With PBE+D3(BJ), we obtain for zincblende gallium antimonide (F-43m) a volume of 28.8 A^3/atom. With DFT (PBEsol), we obtain for Al2Ga2N3Sb (Pm) (-0.75% biaxial strain in the (001) plane) a volume of 14.5 A^3/atom. Calculations on 2H-CuGaO2 (P63/mmc) with DFT (PBE) yield a volume of 11.4 A^3/atom. Measurements on CuGaO2 (R-3m) find a volume of 11.32 Å³/atom (diffraction). With PET-OMAD-S (machine-learned potential), we obtain for β-tridymite silica (-2.4% uniaxial strain along [11-20]) a volume of 17.0 A^3/atom. Experimentally, unstrained SiO2 (P63/mmc) has a volume of 15.23 Å³/atom (diffraction). Calculations on layered hexagonal aluminum nitride with DFT (r2SCAN) yield a volume of 9.7 A^3/atom. When AlN (P63mc) is measured, the volume is 10.43 Å³/atom (diffraction). Calculations on rutile NbO2 (P42/mnm) with PET-OMat-S (machine-learned potential) yield a volume of 12.3 A^3/atom. Experiment gives NbO2 (I41/a) a volume of 11.71 Å³/atom (diffraction). Calculations on In2GaAs3 (Imm2) with MACE-MPA-0 (machine-learned potential) yield a volume of 27.7 A^3/atom. With MACE-MPA-0 (machine-learned potential), we obtain for ordered In0.5Al0.5As (Amm2) a volume of 21.1 A^3/atom.